First-principles data

## iron in I4/mmm
CHGNet 0.3.0 (machine-learned potential) results
V/N: 10.7 A^3/atom
observed: Fe (Im-3m): volume 11.84 Å³/atom (diffraction)

## Co4B3 in C2/c
PBEsol results
V/N: 8.0 A^3/atom

## Pb2NbSnO6 in P4/mmm, 12 GPa
PBEsol results
V/N: 12.7 A^3/atom

## Cs2NaAgF6 in Fm-3m
r2SCAN results
V/N: 17.2 A^3/atom

## WSSe in P-6m2
r²SCAN+rVV10 results
V/N: 19.3 A^3/atom

## ordered In0.2Ga0.6Al0.2As in C2, C2 ordering, 40% unlike pairs
MACE-MPA-0 (machine-learned potential) results
V/N: 24.8 A^3/atom

## CoCuSi4 in R-3m, at 4 GPa
PBEsol results
V/N: 13.1 A^3/atom

## Rb2KMnF7 in P4/mbm
PBE+U results
V/N: 18.0 A^3/atom

## Ti3AlN4 in C2/m
MACE-MPA-0 (machine-learned potential) results
V/N: 9.4 A^3/atom

## indium bismuthide in P6_3mc
MACE-MPA-0 (machine-learned potential) results
V/N: 39.3 A^3/atom
observed: InBi (P4/nmm): volume 29.88 Å³/atom (diffraction)

## GeSi2N4 in Cc
GFN1-xTB (tight binding) results
V/N: 10.9 A^3/atom

## HfZr2GeO8 in P-4m2
PBEsol results
V/N: 10.8 A^3/atom